{"compound": "Mn2CoN", "space_group": "P-6m2", "method": "DFT (PBEsol)", "calculated energy band gap [eV]": 0.0}
{"compound": "C16H24I4CuN2", "space_group": "C2", "method": "r²SCAN+D3(BJ)", "remark": "doubtful", "electron effective mass [mₑ]": 8.25}
{"compound": "Cd6Co", "space_group": "R-3", "method": "HSE06 hybrid DFT", "remark": "doubtful", "volume [Å³/atom]": 20}
{"compound": "Sc3IrRhPb", "space_group": "I4/mmm", "system": "I4/mmm order with 100% unlike pairs", "method": "DFT (PBEsol)", "formation energy [eV per atom]": -0.8}
{"compound": "Mg2ZrRh4Ge", "space_group": "P4/mmm", "method": "MACE-MPA-0 (machine-learned potential)", "formation energy [eV per atom]": -0.7}
{"compound": "ordered Mg3Ga0.5Al0.5", "space_group": "P4/mmm", "method": "PET-OMAD-S (machine-learned potential)", "elastic modulus C44 [GPa]": 26.94, "ν_H": 0.265, "isotropic aggregate V_P [km s⁻¹]": 5.391, "polycrystalline shear wave velocity [km s⁻¹]": 3.048, "Debye temperature from elastic wave velocities [K]": 370.2}
{"compound": "NaCuBi2O2Se2", "space_group": "P-4m2", "method": "AM05", "remark": "doubtful", "m_h* (harmonic average over directions) [mₑ]": 0.962}
{"compound": "Ni10AlGaAs2", "space_group": "I4/mmm", "method": "SevenNet-l3i5 (machine-learned potential)", "formation energy [eV per atom]": -0.3}
{"compound": "Nb3Pd4Si4", "space_group": "Immm", "system": "cell parameters taken from Zr3Pd4Si4", "method": "DFT (PBEsol)", "near-Fermi-level density of states (DOS, window half-width ≈ 0.4 eV) [states/eV per atom]": 0.609}
{"compound": "Sc3Pd2GaSn3", "space_group": "P-6", "method": "MACE-MPA-0 (machine-learned potential)", "remark": "without LO-TO splitting", "highest Γ-point phonon frequency [cm-1]": 195}
{"compound": "W5V3", "space_group": "Cmmm", "method": "MACE-MPA-0 (machine-learned potential)", "softest optical mode frequency at q = 0 (negative if unstable) [cm-1]": 139.4}
{"compound": "C2H5N7O4", "space_group": "P2_1/c", "method": "HSE06+D3(BJ)", "calculated smallest direct gap [eV]": 3.404}
{"compound": "GeSi4C", "space_group": "Imm2", "system": "+1.6% uniaxial strain parallel to [010]", "method": "r2SCAN meta-GGA", "volume [Å³/atom]": 17}
{"compound": "PdSeBr", "space_group": "C2/m", "method": "DFT (PBEsol)", "remark": "doubtful: it includes the strain energy of another functional's geometry", "formation energy [eV per atom]": -0.4}
{"compound": "AlHf2NbO8", "space_group": "I-4m2", "system": "ε_biax = -0.8% in the (001) plane", "method": "DFT (PBEsol)", "optical transition energy (median) [eV]": 8.086, "strain energy per atom [meV/atom]": 1.943, "mean in-plane normal stress in the tension-positive convention [GPa]": -3.034}
{"compound": "tetragonal tungsten bronze K2LaNb5O15", "space_group": "P4/mbm", "system": "ε_biax = -1.2% in the (001) plane", "method": "DFT (PBEsol)", "softest optical mode frequency at q = 0 (negative if unstable) [cm-1]": -208.5, "direction-averaged optical dielectric constant": 6.008, "polarization-averaged long-wavelength refractive index": 2.451, "optical birefringence (extraordinary minus ordinary)": 0.075}
{"compound": "Li2HPSe4", "space_group": "P1", "method": "DFT (PBEsol)", "volume [Å³/atom]": 21}
{"compound": "Ti6MoCu", "space_group": "I4/mmm", "method": "DFT (PBEsol)", "remark": "doubtful: it relaxed to a cell whose proportions differ from the given one's by over 8%", "volume [Å³/atom]": 16}
{"compound": "ScPt2Ga7", "space_group": "I4/mmm", "system": "ε_biax = +2.4% in the (110) plane", "method": "r2SCAN meta-GGA", "volume [Å³/atom]": 18}
{"compound": "TaWMo2S8", "space_group": "Cm", "system": "-3.6% biaxial strain parallel to (100), zero out-of-plane strain", "method": "DFT-LDA", "near-Fermi-level density of states (DOS, window half-width ≈ 0.4 eV) [states/eV per atom]": 0.301}
{"compound": "Cr2TaMoC4", "space_group": "P2/m", "method": "r²SCAN+rVV10", "formation energy [eV per atom]": -0.2}
{"compound": "Mg6SnAl", "space_group": "P4/mmm", "system": "+1% biaxial strain in the (100) plane", "method": "r2SCAN meta-GGA", "volume [Å³/atom]": 22}
{"compound": "InGa5P3As3", "space_group": "Pmm2", "method": "r2SCAN meta-GGA", "bulk modulus K [GPa]": 78}
{"compound": "GaSb", "space_group": "P2/m", "method": "mBEEF", "calculated energy band gap [eV]": 0.0, "experimental value": "GaSb (F-43m): band gap = 0.67 eV"}
{"compound": "COS", "space_group": "R3m", "method": "PET-OMat-S+D3(BJ) (machine-learned potential)", "softest optical mode frequency at q = 0 (negative if unstable) [cm-1]": 111.4}
{"compound": "Cu2AuGaSe4", "space_group": "I-42m", "method": "DFT (PBEsol)", "formation energy [eV per atom]": -0.2}
{"compound": "MnIr3Al2", "space_group": "P-3m1", "system": "under 10 GPa pressure", "method": "PET-OMat-S (machine-learned potential)", "volume [Å³/atom]": 13}
{"compound": "V5CuC2", "space_group": "Immm", "method": "BEEF-vdW", "volume [Å³/atom]": 11}
{"compound": "MnCo2Al3", "space_group": "I4/mmm", "method": "r²SCAN+SOC", "remark": "doubtful: the run may have ended in a false, metastable or unconverged electronic or spin state", "near-Fermi-level density of states (DOS, window half-width ≈ 0.4 eV) [states/eV per atom]": 0.534, "max. atomic spin moment m_s [μB]": 3.062, "maximum on-site orbital magnetic moment (absolute value) [μB]": 0.022}
{"compound": "CCl4", "space_group": "Cmc21", "method": "PBE0", "calculated smallest direct gap [eV]": 7.064}
{"compound": "NaHgSe", "space_group": "C2/m", "system": "+1% uniaxial strain along [001]", "method": "B3PW91", "calculated smallest direct gap [eV]": 2.328}
{"compound": "TaTi5Fe2", "space_group": "P-4m2", "method": "DFT (PBEsol)", "volume [Å³/atom]": 15}